Computed values

AgBaCaIrN (Imma) was studied in r²SCAN, where its D(E) averaged from about 0.2 eV below to about 0.2 eV above EF equals 0.404 states/eV per atom.
Within r²SCAN, F6PbPd (R-3) ((0001) biaxial strain, ε = +1%) (remark: doubtful: two programs disagree under PBEsol) is found to have an average volume per atom of 15.6 Å³/atom.
Ba3OS2 (P-3m1) (+0.8% uniaxial strain along [1-100]) was studied in LDA, where its average volume per atom equals 26.8 Å³/atom.
BeMnO4Zn2 (I-42m) (-0.8% [110] uniaxial strain) was studied in HSE06, where its lattice parameter a equals 4.465 angstrom, its c-axis lattice parameter equals 8.540 angstrom, its density equals 5.046 g/cm3, its average nearest-neighbor distance equals 1.790 angstrom, its min. Zn–1NN distance equals 1.973 angstrom and its first-shell Zn bond distance (max.) equals 1.973 angstrom.
Within rev-vdW-DF2, Cl (Fmmm) (at 2 GPa) is found to have an average volume per atom of 24.7 Å³/atom. Experiment gives Cl (Cmce) at ambient pressure a volume of 29.05 Å³/atom (diffraction).
CTe2 (Pa-3) was studied in HSE06+D3, where its calculated bandgap energy equals 2.12 eV.
Within HSE03, TiCuAl6 (Fm-3m) is found to have an average volume per atom of 15.3 Å³/atom.
As2Ge2NbTi (P4mm) was studied in r²SCAN, where its formation enthalpy equals -0.56 eV/atom.
Cd6SSe7Zn2 (P3m1) was studied in LDA, where its average electron effective mass equals 0.06 m0.
Cd5Zn (P-6m2) (cell parameters taken from Mg5Zn) was studied in mBEEF, where its calculated bandgap energy equals 0.00 eV.
GaLaNSi (P4/nmm) was studied in optB88-vdW, where its formation enthalpy equals -0.74 eV/atom.
Within PET-OMAD-S (machine-learned potential), In2MgSe4 (P-42m) is found to have an average volume per atom of 27.8 Å³/atom.
Cd4Se5Zn (R3m) was studied in PBEsol, where its lowest zone-centre optic mode frequency (negative when imaginary) equals 24.69 cm^-1, its average lattice thermal conductivity at 300 K equals 5.088 W/(m·K), its lattice thermal conductivity perpendicular to the c axis at 300 K equals 5.108 W/(m·K) and its κl,avg (300 K, no isotope scattering) equals 5.183 W/(m·K).
ScPd4AlGa2 (P4/mmm) was studied in PBEsol, where its D(E) averaged from about 0.2 eV below to about 0.2 eV above EF equals 0.430 states/eV per atom, its polycrystalline shear modulus in the Voigt-Reuss-Hill approximation equals 41.13 GPa, its Young's modulus (Voigt–Reuss–Hill average) equals 113.4 GPa, its elastic constant C11 equals 235.5 GPa, its elastic constant C12 equals 86.56 GPa and its elastic constant C13 equals 146.7 GPa.
Within MACE-MPA-0 (machine-learned potential), AlGdPdZn2 (Imm2) is found to have a formation enthalpy of -0.54 eV/atom.
Within PBEsol, Ba2PdCu (R3m) is found to have an average volume per atom of 34.9 Å³/atom.
Hf3Fe2Ni (P4/mmm) was studied in MACE-MPA-0 (machine-learned potential), where its formation enthalpy equals -0.36 eV/atom.
chalcopyrite CuGaTe2 (I-42d) (uniaxially strained by +3% along [110], zero transverse strain) was studied in PBEsol+D3(BJ), where its calculated minimum vertical band gap equals 0.373 eV. Experiment gives unstrained CuGaTe2 (I-42d) a band gap of 1.24 eV (at about 300 K).
Within HSE06, HgS (Pmmn) is found to have a calculated bandgap energy of 0.68 eV. Experimentally, HgS (cinnabar (alpha), P3121) has a band gap of 2.1 eV (direct).
Within PET-MAD-S 1.6 (machine-learned potential), BiCa2I (R-3m) is found to have an average volume per atom of 35.5 Å³/atom.
Within GFN1-xTB (tight binding), CGe4SiSn2 (Fmm2) (+1.6% [001] uniaxial strain) is found to have a lowest zone-centre optic mode frequency (negative when imaginary) of 41.17 cm^-1.
HP3-S2Si was studied in HSE06 (remark: doubtful: it includes the strain energy of another functional's geometry), where its formation enthalpy equals -0.70 eV/atom. As measured, S2Si (Ibam) has a formation enthalpy of -250.6 kJ/mol (298 K).
Cd5MgS6 (P3m1) was studied in r²SCAN, where its average volume per atom equals 25.0 Å³/atom.
Within r²SCAN, CuPtTi (P4/nmm) is found to have a D(E) averaged from about 0.2 eV below to about 0.2 eV above EF of 0.380 states/eV per atom.